r²SCAN run on HfZrAl6 (Cmcm) finished: formation energy = -0.49 eV atom⁻¹
r²SCAN run on ε-AuSn2 finished: average volume per atom = 24.6 Å³/atom [expt.: volume 23.88 Å³/atom (diffraction)]
MACE-MPA-0 (machine-learned potential) run on Cs2AgInBrCl5 (I4mm) finished: K_0 = 22 GPa
PBE0@PBE run on monoclinic Zr2GeSiO8 (Pm, No. 6) finished: calculated energy band gap = 5.04 eV
PBE run on rhombohedral In3GaP4 (R3m, No. 160), substitutional Ge on the Ga site, 1 out of 4 finished: substitutional energy = 1.16 eV
HSE06 run on monoclinic W3MoS8 (Cm, No. 8), ultrathin sheet, 1 ML finished: calculated energy band gap = 2.46 eV [expt.: Mo0.25W0.75S2 (alloy, P63/mmc): optical gap 1.9 eV (1 layer, reflectance contrast at room temperature)]
PET-OMAD-S+D3(BJ) (machine-learned potential) run on tetragonal In3P2Sb (I-4m2, No. 119), neutral P vacancy, vs. pure elements, 30 atoms/cell finished: E_f = 2.12 eV
PBE run on orthorhombic TiVO4 (010) surface (Pmn21, No. 31), 11.1 Å thick film finished: electron work function = 4.90 eV
r²SCAN run on hexagonal Th2Ni17 (P63/mmc, No. 194), neutral Th vacancy (18-fold site), 38-site supercell finished: average DOS within approximately ±0.4 eV of the Fermi level = 1.100 states/eV per atom, spin polarization near E_F = -66.87 %, net spin magnetisation per cell = 17.83 μ_B, largest on-site spin moment = 0.734 μ_B
LDA run on ScPtBi (F-43m) finished: average volume per atom = 21.9 Å³/atom
WC run on Nowotny–Juza LiMgAs (110) surface, 11.0 Å thick film finished: calculated energy band gap = 1.36 eV
PBEsol run on PbSiS3 (R3c) finished: lattice parameter a = 6.599 Å, unit-cell edge length c = 21.23 Å
PBE+D2 run on FeB-type TiSi (Pnma), (001) surface, 7.5 Å film finished: electron work function = 4.07 eV
r²SCAN run on triclinic CaFeP2O7 (P-1, No. 2), neutral Ca on the Fe site, 44-site supercell (remark: doubtful) finished: calculated largest energy gap near the Fermi level = 0.951 eV
PBE+D3(BJ) run on fcc Ca (Fm-3m) finished: average volume per atom = 40.1 Å³/atom [expt.: volume 43.63 Å³/atom (299 K, diffraction)]
PBE run on rhombohedral InAuSb2 (11-20) surface (R3m, No. 160), 9.0 Å thick film finished: calculated energy band gap = 0.00 eV